First-principles data

With B3LYP, we obtain for CsLaP₄O₁₂ (P2₁, #4) a computed smallest direct band-gap energy Eg,dir of 7.37 eV.
Calculations on KBaB₅O₉ (P2₁/c, #14) with PBE yield a computed smallest direct band-gap energy Eg,dir of 5.03 eV.
As measured, AlH3 (R-3c) has an optical gap of 3.72 eV (powder, UV-vis diffuse reflectance absorption edge). Calculations on AlH₃ (R-3c, #167) with HSE06 yield a computed smallest direct band-gap energy Eg,dir of 3.62 eV.
As measured, Ca12Al14O33 (I-43d) has a band gap of 7.0 eV (stoichiometric insulating C12A7, approximate). With LC-ωPBE, we obtain for Ca₁₂Al₁₄O₃₃ (I-4, #82) (on the r2SCAN structure) a computed smallest direct band-gap energy Eg,dir of 8.43 eV.